When InTe (Fm-3m) is measured, a = 6.177 Å (298 K). At the revTPSS level, InTe [Fm-3m] shows an a-axis lattice constant of 6.181 angstrom.

When AuIn2 (Fm-3m) is measured, a = 6.5 Å (C1 (fluorite or antifluorite type)). According to SCAN, fluorite-type AuIn₂ has an a-axis lattice constant of 6.487 angstrom.

Experiment gives Co2Si (Pnma) a = 4.918, b = 3.738, c = 7.109 Å (diffraction, on the paper's own axes). According to MS2, Co2Si [Pnma] has an a-axis lattice constant of 4.820 angstrom, a lattice parameter b of 3.693 angstrom and a c-axis lattice parameter of 7.024 angstrom.

According to revPBE+D3, tarapacaite (potassium chromate(VI)) (remark: the highest polar mode's) has a frequency of the q = 0 transverse optical mode of 938 cm-1.

In experiments on HgIn2Te4 (I-4), a = 6.186, c = 12.37 Å (defect chalcopyrite, 298 K, structure assignment marked uncertain). At the PBE0 level, defect chalcopyrite HgIn2Te4 [I-4] shows an a-axis lattice constant of 6.350 angstrom and a c-axis lattice parameter of 12.540 angstrom.

When CdO (Fm-3m) is measured, the zone-centre TO phonon is 32.5 meV. At the SCAN level, CdO [Fm-3m] shows a frequency of the q = 0 transverse optical mode of 268 cm-1.

At the HSE06+D3 level, HoFeO3 [Pnma] shows a high-frequency dielectric constant of 4.97.

Experiment gives AlVTe2O8 (P21/c) a band gap of 2.9 eV (UV-vis diffuse reflectance). At the HSE06 hybrid DFT level, AlVTe₂O₈ [P2₁/c, No. 14] (lattice parameters and atomic positions from r2SCAN+rVV10) shows a calculated E_g of 3.9 eV.

According to HSE06 hybrid DFT, natalyite (NaVSi₂O₆) has a calculated minimum vertical gap between the valence and conduction bands of 3.36 eV.

According to BEEF-vdW, tetragonal CsAuI₃ perovskite [I4/mmm, No. 139] has an E_form of -0.8 eV per atom.

According to PBE0, Na₃MoO₄Cl [P4/nmm, No. 129] has a calculated minimum vertical gap between the valence and conduction bands of 6.86 eV.

According to HSEsol, honeycomb sodium iridate has a total magnetic moment per atom of 0.2 μB per atom.

At the vdW-DF2 level, α-niobium subcarbide [Pnma, No. 62] shows an a-axis lattice constant of 11.188 angstrom, a lattice parameter b of 3.154 angstrom and a c-axis lattice parameter of 5.060 angstrom.

At the r2SCAN+D3 level, ε-FeSi [P213] (remark: of the electrons alone, at long wavelengths) shows a refractive index of 5.64 and a birefringence magnitude of 0.000.

In experiments on CrN (Fm-3m), the formation enthalpy is -117 kJ/mol (298 K, Kubaschewski thermochemical tables). According to MS2, rock-salt chromium mononitride [Fm3̄m, No. 225] has an E_form of -0.8 eV per atom.

Experiment gives GdPt (Pnma) a = 7.164, b = 4.458, c = 5.574 Å (diffraction, on the paper's own axes). According to BLYP, GdPt [Pnma, No. 62] has an a-axis lattice constant of 7.411 angstrom, a lattice parameter b of 4.537 angstrom and a c-axis lattice parameter of 5.763 angstrom.